Simulation summary

At the rev-vdW-DF2 level, Ge$_2$SbAsTe$_5$ in P3m1, No. 156 (biaxially strained by +0.75% in the (0001) plane) shows a volume of 29.1 Å³/atom.
At the r2SCAN level, MgCu6Zn in P4/mmm (-1.6% biaxial strain in the (110) plane) shows a volume of 12.2 Å³/atom.
At the LDA level, MoSb$_2$ in Pnnm, No. 58 shows a volume of 22.9 Å³/atom.
According to r2SCAN, InN in F$\bar{4}$3m, No. 216 has a volume of 15.6 Å³/atom. Experimentally, InN (P63mc) has a volume of 15.39 Å³/atom (diffraction).
At the PBEsol level, ordered Cd$_{0.5}$Hg$_{0.5}$Se in Cm, No. 8 shows a volume of 28.5 Å³/atom.
At the MACE-MPA-0 (machine-learned potential) level, L10 PtMn (remark: doubtful: it relaxed to a cell whose proportions differ from the given one's by over 8%) shows a volume of 15.0 Å³/atom. Experiment gives it a volume of 13.79 Å³/atom (diffraction).
At the PW91 level, CuPt-ordered InP$_{0.5}$As$_{0.5}$ (biaxially strained by +3% in the (0001) plane) shows a volume of 29.6 Å³/atom.
According to r2SCAN, Ag2CuSn in P3m1 (at 8 GPa) has a volume of 16.8 Å³/atom.
At the PBE level, SrFe2SnO6 in P4/mmm shows a volume of 11.3 Å³/atom.
At the LDA level, AlB$_3$N$_4$ in P$\bar{4}$m2, No. 115 (biaxially strained by -3% in the (110) plane) shows a volume of 6.5 Å³/atom.
According to PBE, Lu$_3$Mn$_2$C$_6$ in P6$_3$/m, No. 176 has a volume of 12.2 Å³/atom.
At the PBE level, FeZnSSe in Cm, No. 8 (biaxially strained by +1.6% in the (001) plane) shows a volume of 21.5 Å³/atom.
According to MACE-MPA-0 (machine-learned potential), InGaAlP$_3$ in Cm, No. 8 (biaxially strained by -0.8% in the (100) plane) has a volume of 22.4 Å³/atom.
According to WC, CsCl-type RuAl has a volume of 13.2 Å³/atom. As measured, it has a volume of 13.39 Å³/atom (diffraction).
According to PBE, VMnAs in P4/nmm (remark: doubtful) has a volume of 13.4 Å³/atom. Measurements on it find a volume of 14.97 Å³/atom (diffraction).
At the MACE-MPA-0 (machine-learned potential) level, ordered Cd$_{0.2}$Zn$_{0.8}$Te in I$\bar{4}$m2, No. 119 shows a volume of 31.1 Å³/atom.